Calculated properties

At the DFT-PBE level, Cu$_{2}$BiSbS$_{4}$ (space group P2$_{1}$/m, no. 11) shows a V/N of 21.9 Å³ per atom.
According to DFT-PBE, Mg$_{2}$AsH (space group P4/mmm, no. 123) has a V/N of 16.9 Å³ per atom.
At the optB88-vdW level, TaWSSe3 (space group P3m1) (+0.75% biaxial strain in the (0001) plane) shows a V/N of 21.6 Å³ per atom.
According to DFT-PBE, Pt₄NaKSe₃S₃ (space group Cm) (-0.8% biaxial strain in the (001) plane) has a V/N of 24.0 Å³ per atom.
According to PET-OMAD-S (machine-learned potential), InGa$_{2}$P$_{3}$ (space group Cc, no. 9) has a V/N of 21.7 Å³ per atom.
According to MACE-MPA-0 (machine-learned potential), Pb2ZrNbO6 (space group P4/mmm) (-1.5% uniaxial strain along [001]) has a V/N of 14.3 Å³ per atom.
According to PET-OMAD-S (machine-learned potential), ZrAu$_{2}$ (space group I4/mmm, no. 139) has a V/N of 18.2 Å³ per atom.
At the SevenNet-0 (machine-learned potential) level, LiRuIn$_{2}$ (space group Fm$\bar{3}$m, no. 225) (+3% isotropic strain within the (110) plane) shows a V/N of 18.0 Å³ per atom. In experiments on unstrained LiRuIn2 (Fm-3m), the volume is 16.69 Å³/atom (diffraction).
At the RPBE level, LiGaO$_{2}$ (lithium gallate) (space group P4$_{1}$2$_{1}$2, no. 92) shows a V/N of 12.2 Å³ per atom. Experimentally, LiGaO2 (Pna21) has a volume of 10.75 Å³/atom (diffraction).
At the MACE-MPA-0+D3(BJ) (machine-learned potential) level, Li$_{2}$TaPO$_{6}$ (space group P4/m, no. 83) (under 2 GPa) shows a V/N of 9.5 Å³ per atom.
According to GFN1-xTB (tight binding), GeSi5N8 (space group I-4) (+0.8% biaxial strain in the (001) plane) has a V/N of 10.7 Å³ per atom.
At the DFT-PBEsol level, tetragonal PbTiO3 (space group P4mm) (+1.5% biaxial strain in the (001) plane) shows a V/N of 12.5 Å³ per atom. Experimentally, unstrained PbTiO3 (P4mm) has a volume of 12.62 Å³/atom (298 K, diffraction).